Computed values

OFR2 run on RuPtGaGe [F-43m] finished: atomic volume = 14.2 Å^3/atom
PBEsol run on Ga3Te2 [C2/m] finished: atomic volume = 23.9 Å^3/atom
PBEsol run on ordered MgS0.8Te0.2 [I-4m2], biaxially strained by +2% in the (001) plane finished: atomic volume = 24.6 Å^3/atom
PBEsol run on BiSbTi2Zr2 [Cmcm] finished: atomic volume = 20.9 Å^3/atom
PET-MAD-S 1.6 (machine-learned potential) run on MoO6Ra2Y [Fm-3m], biaxially strained by +1.5% in the (001) plane finished: atomic volume = 15.7 Å^3/atom
r²SCAN+D3(BJ) run on LiNaO4S [I-4] finished: atomic volume = 13.2 Å^3/atom [experiment: LiNaO4S (P31c): volume 11.83 Å³/atom (296 K, diffraction)]
LDA run on Br2FHRb4 [P2/m] finished: atomic volume = 28.9 Å^3/atom
HSE06 run on Ca3Cd2 [Immm] finished: atomic volume = 32.9 Å^3/atom
HSE06 run on LaMnO6Sb [P312], biaxially strained by -1% in the (10-10) plane finished: atomic volume = 13.0 Å^3/atom
BEEF-vdW run on MoSe3TeZr [P3m1] finished: atomic volume = 25.6 Å^3/atom
PET-OMat-S (machine-learned potential) run on LiCa2AgBr6 [R3], +1.5% uniaxial strain along [1-100] finished: atomic volume = 29.8 Å^3/atom
PBEsol run on Ag2GeS2Se2Sr [C2] finished: atomic volume = 23.2 Å^3/atom
r²SCAN+rVV10 run on Pb3S2Se3Sn2 [R3m], biaxially strained by -1.5% in the (11-20) plane finished: atomic volume = 26.5 Å^3/atom
MACE-MPA-0 (machine-learned potential) run on CMo2Si2Sr [P4/mmm] finished: atomic volume = 16.8 Å^3/atom
PET-OMat-S (machine-learned potential) run on Ge4MoV [C2/m] finished: atomic volume = 15.1 Å^3/atom
r2SCAN run on PbSiO4 [P2221] finished: atomic volume = 17.7 Å^3/atom
PBEsol run on BaO2Sn [Pmmn] finished: atomic volume = 23.7 Å^3/atom
PET-OMat-S (machine-learned potential) run on MgFeNi2C [P4/mmm] finished: atomic volume = 10.9 Å^3/atom
r²SCAN+D3(BJ) run on Sn2S3Se [P-1], +0.8% biaxial strain in the (100) plane finished: atomic volume = 24.4 Å^3/atom
r²SCAN+SOC run on CdCuMg [P4/nmm] finished: atomic volume = 17.3 Å^3/atom
HSE06 run on Cu4NiPd [P4/mmm] finished: atomic volume = 12.2 Å^3/atom
PET-MAD-S 1.6 (machine-learned potential) run on tantalum monoboride (TaB) [Cmcm] finished: atomic volume = 11.2 Å^3/atom [experiment: volume 11.21 Å³/atom (diffraction)]
HSE06 run on Cu2O2Pb [I41/amd] finished: atomic volume = 15.2 Å^3/atom [experiment: Cu2O2Pb (C2/c): volume 15.08 Å³/atom (diffraction)]
r2SCAN run on CsZnTlF4 [I4mm], +3% uniaxial strain along [001] finished: atomic volume = 18.6 Å^3/atom
HSE06 run on LuMo5 [P4/mmm], +0.5% uniaxial strain along [100] finished: atomic volume = 16.9 Å^3/atom
SevenNet-0+D3(BJ) (machine-learned potential) run on laitakarite (Bi4Se3), biaxially strained by +3% in the (0001) plane finished: atomic volume = 30.3 Å^3/atom [experiment: unstrained Bi4Se3 (R-3m): volume 30.08 Å³/atom (diffraction)]
r2SCAN run on CdZnS2 [P3m1], +2% biaxial strain in the (0001) plane finished: atomic volume = 23.0 Å^3/atom
HSE06 run on Ag3Hf2TiZr6 [Cmmm], biaxially strained by -1.5% in the (001) plane finished: atomic volume = 20.8 Å^3/atom
MACE-MPA-0 (machine-learned potential) run on AuCZr2 [R-3m] finished: atomic volume = 17.2 Å^3/atom
PET-OMat-S (machine-learned potential) run on L12 MnNi3 [Pm-3m], -2% [001] uniaxial strain finished: atomic volume = 11.2 Å^3/atom [experiment: unstrained MnNi3 (Pm-3m): volume 11.60 Å³/atom (diffraction)]
r²SCAN+D3(BJ)-ATM run on scandium vanadate (ScVO4) [P2/c] finished: atomic volume = 10.1 Å^3/atom [experiment: ScVO4 (I41/amd): volume 11.72 Å³/atom (diffraction)]
LAK run on Ca2OS [R-3m] finished: atomic volume = 18.5 Å^3/atom